Computed values

[r2SCAN+U] Pb3Mn5V2O16 (#164): average volume per atom = 12.5 Å³ per atom; vs observed: volume 12.65 Å³/atom (diffraction)
[r2SCAN+rVV10] stannite Ag2CdGeSe4 (I-42m): average volume per atom = 26.0 Å³ per atom